{"formula": "In2GaAlN4", "sg": "P3m1", "xc": "MS2", "theoretical band-gap energy [eV]": 0.42}
{"formula": "TaNb3P4", "sg": "C2", "case": "-1.5% uniaxial strain along [100]", "xc": "DFT (PBEsol)", "theoretical band-gap energy [eV]": 0.00}
{"formula": "wurtzite aluminum phosphide", "measured": "AlP (F-43m): band gap 2.45 eV (300 K, indirect)", "xc": "GW (G₀W₀@LDA)", "theoretical band-gap energy [eV]": 2.78}
{"formula": "ScAlN2", "sg": "P4/mmm", "xc": "DFT-LDA", "theoretical band-gap energy [eV]": 0.49}
{"formula": "rutile titanium dioxide", "case": "4.5 GPa", "measured": "TiO2 (rutile, P42/mnm) at ambient pressure: band gap 3.0 eV", "xc": "PBE0", "theoretical band-gap energy [eV]": 4.10}
{"formula": "GaAl2P3", "sg": "P3m1", "case": "under biaxial strain of -2.4% in the (0001) plane, other dimensions fixed", "xc": "GW (G₀W₀@PBE)", "theoretical band-gap energy [eV]": 2.02}
{"formula": "Sc2Ga2YN5", "sg": "I-4m2", "xc": "DFT-LDA", "theoretical band-gap energy [eV]": 1.82}
{"formula": "MgZnSe2", "sg": "P3m1", "case": "+2.25% [0001] uniaxial strain", "xc": "HSE06@PBE", "theoretical band-gap energy [eV]": 2.58}
{"formula": "Cd2SeSO8", "sg": "Amm2", "case": "in the Cu2SeSO8 lattice", "xc": "HSE06 hybrid DFT", "theoretical band-gap energy [eV]": 4.66}
{"formula": "ScGaN2", "sg": "R-3m", "case": "in the ScInN2 lattice", "xc": "PBE0", "theoretical band-gap energy [eV]": 2.47}
{"formula": "Ti2Pt3Se10", "sg": "P-3m1", "xc": "LDA (VWN)", "theoretical band-gap energy [eV]": 0.00}
{"formula": "cuprite cuprous oxide", "measured": "band gap 2.02 eV", "xc": "HSE06 hybrid DFT", "theoretical band-gap energy [eV]": 2.06}
{"formula": "SnTe", "case": "sheet", "xc": "DFT (PBE)", "theoretical band-gap energy [eV]": 0.46}
{"formula": "cadmium metaarsenate", "sg": "P-31m", "case": "biaxial ε∥ = -1.5%, (0001) plane", "xc": "HSE06@PBE", "theoretical band-gap energy [eV]": 4.19}
{"formula": "In2TeSe", "sg": "R3m", "xc": "HSE06@PBE", "theoretical band-gap energy [eV]": 0.55}
{"formula": "PtHg2", "sg": "P4/mmm", "case": "ε = +3% along [110], all other strain components zero", "xc": "r2SCAN meta-GGA", "theoretical band-gap energy [eV]": 0.00}
{"formula": "hexagonal copper(II) selenide", "xc": "PBE+D3(BJ)", "theoretical band-gap energy [eV]": 0.00}
{"formula": "CuAu-ordered Ga2AsP", "sg": "P-4m2", "measured": "Ga2AsP (alloy, F-43m): band gap 2.0 eV (300 K)", "xc": "DFT (PBEsol)", "theoretical band-gap energy [eV]": 0.77}
{"formula": "Sn2GeSiO8", "sg": "Cmmm", "case": "biaxial ε∥ = +1.5%, (001) plane", "xc": "HSE06 hybrid DFT", "theoretical band-gap energy [eV]": 2.67}
{"formula": "cobalt chromate", "sg": "Cmcm", "xc": "r2SCAN meta-GGA", "theoretical band-gap energy [eV]": 0.00}
{"formula": "Hf3S4Se2", "sg": "P-3m1", "case": "biaxial ε∥ = +1%, (0001) plane", "xc": "PBE+D3(BJ)", "theoretical band-gap energy [eV]": 0.63}
{"formula": "GaAl3As4", "sg": "Pm", "case": "applied [001]–[100] shear of +2.25%", "measured": "unstrained Ga0.25Al0.75As (alloy, F-43m): band gap 2.0 eV (300 K, indirect, Schottky barrier photoresponse)", "xc": "HSE06@PBE", "theoretical band-gap energy [eV]": 1.72}
{"formula": "TiHfCO", "sg": "R3m", "case": "in the TiHfCN lattice", "xc": "DFT (PBEsol)", "theoretical band-gap energy [eV]": 0.00}
{"formula": "HfSnS2Se2", "sg": "P3m1", "case": "biaxial ε∥ = +3%, (0001) plane", "xc": "HSE06@PBE", "theoretical band-gap energy [eV]": 1.31}